Simulation summary

[Ziman's formula (on r2SCAN's electron-phonon coupling, with PBEsol's spin-orbit correction)] half-Heusler MgAuSn (F-43m): temperature coefficient of the phonon-limited resistivity at 300 K (r2SCAN, with any spin-orbit correction) = 0.355 % per K
[r2SCAN] intermetallic Li3Pb (Fm-3m): atomic volume = 18.6 Å^3/atom [measured: volume 18.69 Å³/atom (diffraction)]